intermetallic PdIn (space group P6_3/mmc) by r2SCAN+rVV10 -> energy of formation -0.5 eV/atom; vs lab value: PdIn (Pm-3m): formation enthalpy -122.8 kJ/mol (powder, 320 K, liquid-tin solution calorimetry)
Cs2SnF6 (cesium hexafluorostannate) (space group P-3m1) by r2SCAN meta-GGA -> energy of formation -3.0 eV/atom
CsSrAsO3 (space group P2_1/c) by r2SCAN meta-GGA -> energy of formation -2.2 eV/atom
In2S (indium(I) sulfide) (space group P-3m1) by HSE06 hybrid DFT -> energy of formation -0.3 eV/atom